DFT results

| Crystal | Space group | Case | Functional | Remark | Result | experimental value |
|---|---|---|---|---|---|---|
| Co2Pd | Immm | (001)-oriented surface, t_film = 4.0 Å | MEAM (force field) | - | surface energy 2.01 J/m^2 | - |
| orthorhombic platinum silicide | Pnma | (010)-oriented surface, t_film = 3.6 Å | PBE | - | density of states within about 0.2 eV of the Fermi energy 0.587 states/eV per atom | - |
| Ga3AlAs2Sb2 | P3m1 | neutral vacancy on the Ga sublattice (VGa) (next to 1 As and 3 Sb), cell size N_atoms = 32 | PBEsol | doubtful | density of states within about 0.4 eV of the Fermi energy 0.196 states/eV per atom | - |
| Hf2Zr4C3N3 | C2/m | - | SevenNet-0 (machine-learned potential) | without LO-TO splitting | top zone-centre optical mode 582 cm^-1 | - |
| Li3Cl2Br | P3m1 | Se replacing Br (SeBr) (site 1 of 2), 25% Se substitution | PBE | - | lattice parameter a 3.953 Å; c-axis length 19.88 Å; average distance from the dopant site to its 4 nearest neighbors 2.644 Å; lattice volume change on a per-atom basis -0.773 % | - |
| Li6ZnCl8 | Fm-3m | neutral Cu interstitial, 30-atom cell | PBE | doubtful | net spin magnetic moment per cell 0.109 μB; max. atomic spin moment ms 0.094 μB | - |
| chalcopyrite lithium gallium telluride | I-42d | - | PBEsol | - | low-frequency dielectric constant 10.0 | - |
| HfSSe | P2/m | sheet, 1 monolayer | r2SCAN+D3(BJ) | - | cleaving energy 0.32 J/m^2 | - |
| ordered Sn0.5Ge0.5O2 | P-421m | (001)-oriented surface, t_film = 12.2 Å | PBE | - | valence band maximum below the vacuum level 5.84 eV | - |
| PdNiGe | P4/nmm | - | PBEsol | - | density of states within about 0.4 eV of the Fermi energy 0.209 states/eV per atom | - |
| Zn4Se2TeS | I-42m | (100) surface, 5.7 Å film | r2SCAN | - | valence band maximum below the vacuum level 6.09 eV | - |
| Mg3BN3 | P63/mmc | Si substituting for B, 1 in 8 | AM05 | doubtful: the moment doesn't fit the electron count, so bands are partly filled on this k-mesh | net spin magnetic moment per cell 0.779 μB; max. atomic spin moment ms 0.108 μB | - |
| W3Ge2Si4 | C2/m | - | LDA | - | volume per atom 13.7 Å³ per atom | - |
| BaZnAsF | P4/nmm | (100)-oriented surface, t_film = 6.3 Å | PBE | doubtful: it includes the strain energy of another functional's geometry | surface energy 0.58 J/m^2 | - |
| W2Mo2S7Se | P3m1 | - | rSCAN | doubtful: it includes the strain energy of another functional's geometry | ΔHf -0.94 eV per atom | - |
| Sc2AlN3 | - | (10-10) film, about 8 Å thick ({211} on the underlying cubic axes) | HSE06 | - | valence band maximum below the vacuum level 4.40 eV | - |
| Nb2W2MoS10 | - | As substituting for S (site 4 of 5) in a sheet, 1 in 20 | GFN1-xTB (tight binding) | doubtful: this method may have relaxed the cell to another structure than the given one | calculated max. energy gap near EF 0.282 eV | - |
| Hf3TaC2N2 | R-3m | Ti replacing Hf (TiHf) (next to 6 N), substitution level 1/12 | PBE | - | lattice parameter a 3.209 Å; c-axis length 31.37 Å; average distance from the dopant site to its 6 nearest neighbors 2.245 Å; lattice volume change on a per-atom basis -0.929 % | - |
| B2 nickel monoaluminide | Pm-3m | (110)-oriented surface, t_film = 8.2 Å | PBE | - | ⟨dNN⟩ 2.458 Å; z_max − z_min of the slab's atomic positions 6.273 Å; shortest interatomic distance 2.416 Å | - |
| CoPtSi4 | R-3m | (11-20) surface, 5.8 Å film | r2SCAN+rVV10 | - | electron work function 5.00 eV | - |
| ordered CoSi0.75Ge0.25 | R3 | - | PBE | - | crystallographic density Dx 7.239 g/cc; ⟨dNN⟩ 2.331 Å; lattice parameter a 6.323 Å; c-axis length 7.803 Å; mean interatomic distance between silicon and its 13 nearest neighbouring atoms 2.571 Å; mean interatomic distance between germanium and its 13 nearest neighbouring atoms 2.588 Å | - |
| iron palladium | R-3m | (11-20)-oriented surface, t_film = 5.4 Å | PBE | doubtful: differences from other cells or methods may come from unequal k-meshes, smearings or other settings | max. atomic spin moment ms 3.007 μB | - |
| ScAl3O6 | P-3m1 | (10-10) surface, 10.9 Å film | HSE06 | - | calculated smallest valence-to-conduction band gap at the same k-point 4.653 eV | - |
| zinc-blende indium phosphide | F-43m | - | PET-MAD-S 1.6 (machine-learned potential) | - | polycrystalline shear modulus in the Voigt-Reuss-Hill approximation 29.83 GPa; polycrystalline Young's modulus (Hill) 77.53 GPa; elastic stiffness c11 89.17 GPa; elastic stiffness c12 52.09 GPa; elastic stiffness c44 41.03 GPa; polycrystalline Poisson's ratio ν (Hill average) 0.299 | shear modulus 34.3 GPa (isotropic average of measured elastic constants), Young's modulus 89 GPa, C11 102.2 GPa (single crystal, 298 K), C12 57.6 GPa (cubic ZnS structure), C44 44.2 GPa (zinc blende, 300 K), Poisson's ratio 0.369 (zincblende, 300 K, stress and strain within {111} plane; derived from measured elastic constants, ultrasonic wave velocity) |
| GaAl5P6 | Pm | neutral native Al interstitial (Al_i), cell size N_atoms = 24 | PBEsol | - | largest displacement magnitude among host-lattice atoms 0.185 Å | - |
| CrB4 | Immm | (110) surface, 4.9 Å film | PBEsol | doubtful | electron work function 5.27 eV | - |
| CoAuIn2 | Cmmm | - | SevenNet-0 (machine-learned potential) | - | ΔHf 0.01 eV per atom | - |
| zirconium silicon sulfide | P4/nmm | (100)-oriented surface, t_film = 7.0 Å | LDA | - | ⟨dNN⟩ 2.491 Å; z_max − z_min of the slab's atomic positions 5.699 Å; shortest interatomic distance 2.416 Å | - |
| NbWMo2S8 | P-6m2 | - | GFN1-xTB (tight binding) | - | volume per atom 17.2 Å³ per atom | - |
| IGZO | R3m | Hg replacing Ga (HgGa), substitution level 1/4 | RPBE | doubtful: a missing or small moment may come from starting with too little spin, or none | calculated max. energy gap near EF 0.864 eV; calculated HOMO-LUMO gap 0.000 eV | undoped InGaZnO4 (R-3m): band gap 3.5 eV (single crystal) |
| γ-TiCu | P4/nmm | (001)-oriented surface, t_film = 11.8 Å | PBE | - | ⟨dNN⟩ 2.593 Å; z_max − z_min of the slab's atomic positions 9.950 Å; shortest interatomic distance 2.563 Å | - |
| SnPtS4 | Imma | (110) surface, 10.2 Å film | PBE0@PBE | - | calculated band gap 2.04 eV | - |